Computed values

With PBEsol+SOC, we obtain for rhombohedral MgAg [R-3m, rhombohedral] ((0001) biaxial strain, ε = -4.5%) (remark: doubtful) a mean Fermi speed of 10.62 10⁵ m/s.

With DFT-r2SCAN, we obtain for rhombohedral copper indium sulfide (CuInS2) [R-3m, rhombohedral] a mean Fermi speed of 3.345 10⁵ m/s.

With TPSS, we obtain for hcp iridium [P6_3/mmc, hexagonal] (at 20 GPa) (remark: doubtful) a mean Fermi speed of 5.636 10⁵ m/s.

Calculations on cubic niobium mononitride (NbN) [Fm-3m, cubic] with DFT-r2SCAN yield a mean Fermi speed of 8.989 10⁵ m/s, a polycrystalline shear modulus in the Voigt-Reuss-Hill approximation of 127.5 GPa, an E_Hill of 338.3 GPa, a relative energy E_rel (reference: P63/mmc structure) of 203.8 meV per atom, a Poisson's ratio (Voigt–Reuss–Hill average) of 0.327 and a longitudinal sound speed in the polycrystalline material of 7.736 km/s. Experimentally, NbN (Fm-3m) has a shear modulus of 165 GPa (Voigt average of elastic constants measured by neutron scattering), a Young's modulus of 400 GPa (sound velocity) and a Poisson's ratio of 0.26 (sound velocity). Experimentally, NbN (hexagonal epsilon-NbN, P63/mmc) has a longitudinal speed of sound of 8.77 km/s (ceramic, 300 K, ultrasonic interferometry).